Calculated properties

LaAgOSe [P3m1] by r2SCAN+D3(BJ)-ATM (remark: without LO-TO splitting) => highest-frequency Γ mode without LO–TO splitting 295 cm-1
Sc3Al2GaN6 [C2/m] by DFT-LDA (remark: doubtful: it includes the strain energy of another functional's geometry) => formation energy -1.66 eV atom⁻¹
Al3As2Sb [C2221] by r2SCAN meta-GGA (remark: doubtful) => me* 0.32 mₑ
Hf3TiS8 [P-4m2] by GW (G0W0 from PBE) => theoretical band gap Eg 1.06 eV
hafnium diselenide (HfSe2), 2D slab by rVV10 => theoretical band gap Eg 0.68 eV
Ca4AlBi [P4mm] by r2SCAN+rVV10 (remark: doubtful: it includes the strain energy of another functional's geometry) => formation energy -0.47 eV atom⁻¹
In5GaSbBi5 [Pmm2], -1% uniaxial strain along [010] by PBE+D3(BJ) => DOS within ~0.4 eV of EF 0.348 states/eV per atom, E_strain 0.472 meV per atom, uniaxial stress (tension positive) -0.495 GPa
Sc2NiSe4 [Fd-3m] by PET-OMat-S (machine-learned potential) (remark: not the ground state) => formation energy -1.16 eV atom⁻¹
body-centered cubic magnesium by PBEsol+SOC => cell volume per atom 22.4 Å^3/atom; vs lab value: Mg (P63/mmc): volume = 23.79 Å³/atom (diffraction)
4H-tin disulfide by optB88-vdW => elastic stiffness coefficient c33 35.56 GPa, elastic stiffness coefficient c44 11.92 GPa
Cd4HgSSe4 [R3m], at 6 GPa by GGA-PBE => cell volume per atom 26.2 Å^3/atom
Ba2TiNbO6 [P4/mmm] by GGA-PBE => density of states at the Fermi energy 0.213 states/eV per atom
HfIr3Rh3As4 [Amm2], +2% (100) biaxial strain, out-of-plane dimension fixed by GGA-PBE => DOS within ~0.4 eV of EF 0.534 states/eV per atom, E_strain 14.11 meV per atom, half-trace of the in-plane stress tensor (compression negative) 6.819 GPa
InGa4AlN6 [Cm] by SevenNet-l3i5 (machine-learned potential) => formation energy -0.55 eV atom⁻¹
RuCo [Pm-3m] by SCAN (remark: doubtful; without LO-TO splitting) => highest-frequency Γ mode without LO–TO splitting 218 cm-1
hexagonal cobalt(II) sulfide by GGA-PBEsol => cell volume per atom 11.9 Å^3/atom; vs lab value: volume = 12.66 Å³/atom (diffraction)
InAlN2 [P3m1] by r2SCAN meta-GGA => theoretical direct band gap 1.028 eV; vs lab value: Al0.5In0.5N (alloy, wurtzite, P63mc): optical gap = 2.56 eV (film, sputtered on sapphire, degenerate n-type 10^20-10^21 cm-3, Burstein-Moss shifted)
stishovite (silica) [P42/mnm] by PET-MAD-S 1.6 (machine-learned potential) => incompressibility 289 GPa; vs lab value: bulk modulus = 316 GPa (stishovite)
Li4In2GaSb [R-3m] by WC => theoretical band gap Eg 0.00 eV
Pb2HfTiO6 [P4mm] by WC => theoretical direct band gap 2.047 eV
copper (Cu) by MEAM (force field) => cell volume per atom 11.8 Å^3/atom; vs lab value: volume = 11.81 Å³/atom (diffraction)
MoTaSi2 [R-3m] by GGA-PBE => elastic stiffness coefficient c13 154.9 GPa, elastic stiffness coefficient c33 179.8 GPa, elastic stiffness coefficient c44 112.4 GPa, isotropically averaged Drude plasma energy 5.029 eV, ωp (basal plane) 5.006 eV, unscreened plasma frequency along c 5.074 eV
alpha-MnTe [P63/mmc], -2% biaxial strain in the (0001) plane by GGA-PBE (remark: doubtful) => a 4.036 Å, c lattice constant 6.603 Å, mean nearest-neighbour distance 2.856 Å, shortest Te–neighbor distance in the first coordination shell 2.856 Å, longest Te bond length in the first coordination shell 2.856 Å; vs lab value: unstrained MnTe (P63/mmc): a = 4.116, c = 6.661 Å (polycrystal, 4 K, neutron powder diffraction)
YInN2 [P4/mmm] by DFT-LDA (remark: doubtful) => DOS within ~0.2 eV of EF 0.050 states/eV per atom
Fe3PtNi [P4mm] by MACE-MPA-0 (machine-learned potential) => formation energy -0.07 eV atom⁻¹
GdPd3P [P4/nmm] by PBE+U => highest spin moment of any atom 6.900 μ_B
HfWSiPd [Pmmm], P = 5 GPa by GGA-PBE => a 3.453 Å, unit-cell edge length b 4.199 Å, c lattice constant 4.340 Å, D_calc 13.11 g/cm³, mean nearest-neighbour distance 2.718 Å, shortest W–neighbor distance in the first coordination shell 2.718 Å
Cd3ZnS4 [P-43m] by CHGNet 0.3.0 (machine-learned potential) => speed of sound (longitudinal, polycrystalline) 3.889 km/s, S-wave velocity of the polycrystalline material 1.560 km/s, θD^el 180.7 K
SnSi5C3Ge3 [P3m1] by PET-MAD-S 1.6 (machine-learned potential) => elastic stiffness coefficient c44 48.48 GPa
SnPbS4 [I-4] by PET-OMAD-S (machine-learned potential) (remark: without LO-TO splitting) => highest-frequency Γ mode without LO–TO splitting 330 cm-1
SrMg2P2 [P-3m1], lattice fixed to that of SrMg2As2 by GGA-PBE => hole effective mass (harmonic mean over directions) 0.330 mₑ
MoReTe4 [P-3m1] by rev-vdW-DF2 (remark: doubtful) => DOS within ~0.4 eV of EF 0.510 states/eV per atom, spin polarization around the Fermi energy 11.25 %